{"compound": "PbBI5", "space_group": "I-4", "method": "r²SCAN+rVV10", "volume per atom [A^3/atom]": 38.5}
{"compound": "WMo2Tc", "space_group": "Fm-3m", "method": "r²SCAN", "volume per atom [A^3/atom]": 15.4}
{"compound": "GePoO4", "space_group": "I41/a", "method": "r²SCAN", "volume per atom [A^3/atom]": 11.8}
{"compound": "ZrRhSb", "space_group": "Pnma", "method": "r²SCAN", "volume per atom [A^3/atom]": 19.1}
{"compound": "Zn2InTe2Cl3", "space_group": "C2", "method": "r²SCAN", "volume per atom [A^3/atom]": 31.2}
{"compound": "Li4CeSi2", "space_group": "R-3m", "method": "r²SCAN+rVV10", "volume per atom [A^3/atom]": 18.1}
{"compound": "ThRu2Si2", "space_group": "I4/mmm", "method": "r²SCAN", "volume per atom [A^3/atom]": 17.3}
{"compound": "RbTlCl2", "space_group": "P4/mmm", "method": "r²SCAN+rVV10", "volume per atom [A^3/atom]": 28.3}
{"compound": "Sr3LaPd4", "space_group": "Im-3m", "system": "no spin", "method": "r²SCAN", "volume per atom [A^3/atom]": 25.0}
{"compound": "In2Po", "space_group": "P-3m1", "method": "r²SCAN+rVV10", "volume per atom [A^3/atom]": 31.7}
{"compound": "ErInTe2", "space_group": "R-3m", "method": "r²SCAN", "volume per atom [A^3/atom]": 33.5}
{"compound": "Hf2Zr2CN3", "space_group": "R-3m", "method": "r²SCAN", "volume per atom [A^3/atom]": 12.1}
{"compound": "Ni3PS4", "space_group": "I-42m", "system": "no spin", "method": "r²SCAN", "volume per atom [A^3/atom]": 15.8}
{"compound": "Mg2ScSbO6", "space_group": "R3", "method": "r²SCAN", "volume per atom [A^3/atom]": 11.0}
{"compound": "In2S3", "space_group": "Cm", "method": "HSE", "volume per atom [A^3/atom]": 31.1, "observed": "In2S3 (R-3c): volume 21.83 Å³/atom (diffraction)"}
{"compound": "BaThTe4", "space_group": "P-1", "method": "r²SCAN+rVV10", "volume per atom [A^3/atom]": 33.5}
{"compound": "1T-LiTiS2", "method": "GGA-PBE", "volume per atom [A^3/atom]": 15.9, "observed": "volume 16.03 Å³/atom (diffraction)"}
{"compound": "Li6ZnO4", "space_group": "P42/nmc", "method": "r²SCAN+rVV10", "volume per atom [A^3/atom]": 8.8}
{"compound": "LaCuGeTe2Se", "space_group": "Cmcm", "method": "r²SCAN+rVV10", "volume per atom [A^3/atom]": 25.2}
{"compound": "Sr3V2O8", "space_group": "R-3m", "method": "r²SCAN", "volume per atom [A^3/atom]": 14.1, "observed": "volume 14.10 Å³/atom (diffraction)"}
{"compound": "Nb4O9I2", "space_group": "Imm2", "method": "r²SCAN+rVV10", "volume per atom [A^3/atom]": 16.8}
{"compound": "K2Cu2ThS4", "space_group": "C2/m", "method": "r²SCAN", "volume per atom [A^3/atom]": 23.2}
{"compound": "La3Nb2N6", "space_group": "I4/mmm", "method": "r²SCAN", "volume per atom [A^3/atom]": 15.2, "observed": "volume 15.17 Å³/atom (155 K, diffraction)"}
{"compound": "Ta3C2N", "space_group": "R-3m", "method": "r²SCAN", "volume per atom [A^3/atom]": 10.9}